Tl4Ga4SSe7 (Pm), +2% biaxial strain in the (001) plane / HSE03 / calculated band gap: 0.0 eV
Fe3Co2Ni (P4/mmm) / DFT (PBE) / formation energy: 0.0 eV/atom
Pr2O3 (P-3m1) / DFT (PBEsol) / lattice constant a: 3.780 Å / lattice constant c: 5.858 Å / density: 7.554 g/cm³ / mean distance to the nearest neighbour: 2.342 Å / shortest distance from O to its first shell of neighbours: 2.277 Å / longest distance from O to its first shell of neighbours: 2.604 Å; vs measured: a = 3.85, c = 6 Å (powder X-ray diffraction), density 6.88 g/cm³ (trigonal)
Ta2WRu (P4/mmm) / DFT (r2SCAN) / volume: 16 Å³/atom